Computed values

## CoP2 [P21/c]
B3LYP results
computed E_gap: 1.4 eV
measured: band gap 0.34 eV (powder, temperature dependence of resistivity)